First-principles data

InAlO3 (R-3)
functional: LDA
volume: 10.3 Å³/atom

Zn2GaPN4 (I-4, tetragonal), +3% biaxial strain parallel to (001), zero out-of-plane strain
functional: PBEsol+U
energy relative to the unstrained cell: 22.28 meV/atom
mean in-plane stress, positive in tension: 11.26 GPa

Mg4SeTe3 (P-4m2, tetragonal)
functional: r²SCAN
energy of formation: -1.15 eV/atom

InB5P3Sb3 (P3m1, trigonal)
functional: PBEsol
remark: without LO-TO splitting
top optical phonon: 780 cm-1

In4AlN2Sb3 (R3m, rhombohedral)
functional: PBEsol
lowest optical phonon at the zone centre (negative if imaginary): 20.77 cm⁻¹

CaIrZn (Imma, orthorhombic)
functional: HSE06
energy of formation: -0.42 eV/atom

SrAl2Te4 (I422, tetragonal), -1.5% isotropic strain within the (001) plane
functional: PBEsol
computed smallest direct gap: 1.482 eV

HfZrMn4 (F-43m)
functional: HSE06
remark: doubtful
energy of formation: 0.11 eV/atom

Mn7Pd (Im-3m, cubic)
functional: HSEsol
elastic constant C44: 83.80 GPa
largest spin moment on one atom: 4.282 μB
Poisson's ratio (Hill average): 0.267
longitudinal speed of sound in a polycrystal: 4.854 km/s
transverse speed of sound in a polycrystal: 2.738 km/s
elastic Debye temperature: 357.5 K

Al4N3As (Pmm2)
functional: PET-MAD-S 1.6 (machine-learned potential)
remark: without LO-TO splitting
top optical phonon: 685 cm-1

W2N (Pmmn, orthorhombic)
functional: LDA
energy of formation: -0.44 eV/atom
expt.: W2N (face-centred cubic, Fm-3m): formation enthalpy -17.2 kcal/mol

NaLiAu2Pb2Te4 (P2, monoclinic), ε_[100] = -1%, uniaxial
functional: PET-OMat-S (machine-learned potential)
remark: without LO-TO splitting
top optical phonon: 192 cm-1

CdMg4SeTe4 (I4/mmm), at 4 GPa
functional: PET-OMAD-S (machine-learned potential)
volume: 23.4 Å³/atom

Si3GeS6Se2 (P1, triclinic)
functional: HSE06+D3(BJ)
energy of formation: -0.66 eV/atom

TlRbSe (F-43m, cubic), with the lattice vectors of CsRbSe
functional: HSE06
mean distance to the nearest neighbour: 3.584 Å
mean distance from the Tl site to its 4 nearest neighbours: 3.584 Å

KNa5H4F2 (Cmmm, orthorhombic)
functional: PBEsol
volume: 14.7 Å³/atom

YTiZr (P3m1), on the lattice of YScZr
functional: LDA
density of states within about 0.2 eV of the Fermi level: 1.742 states/eV per atom
mean Fermi velocity: 2.326 10⁵ m/s

Ti2CuAl3 (R-3m, rhombohedral), +0.75% isotropic strain within the (11-20) plane
functional: r²SCAN
volume: 15.3 Å³/atom

L12 Pt3Ag (Pm-3m), +1.6% uniaxial strain along [001], other dimensions held
functional: r²SCAN
mean distance to the nearest neighbour: 2.806 Å
shortest distance from Ag to its first shell of neighbours: 2.806 Å
longest distance from Ag to its first shell of neighbours: 2.829 Å

MgZnC4N4S4 (I-4, tetragonal)
functional: TM
remark: doubtful: it relaxed to a cell whose proportions differ from the given one's by over 8%
mean electron mass: 2.76 m_e

SrCaIn4O8 (F-43m, cubic)
functional: HSE06+BSE
refractive index at 589 nm with excitons: 2.030

stannite-type Cu2HgGeS4, -1% isotropic strain within the (110) plane
functional: HSE06
volume: 19.9 Å³/atom
expt.: unstrained Cu2HgGeS4 (I-42m): volume 19.84 Å³/atom (diffraction)

CoNi3 (R-3m, rhombohedral), +1.6% isotropic strain within the (0001) plane
functional: PBEsol+DMFT
largest lasting moment of a d shell in the paramagnet: 1.072 μB
largest instantaneous moment of a d shell: 1.704 μB
mass enhancement of the quasiparticles: 2.469

NbRhZn (I4mm, tetragonal)
functional: HSE06
remark: doubtful: it includes the strain energy of another functional's geometry
energy of formation: -0.39 eV/atom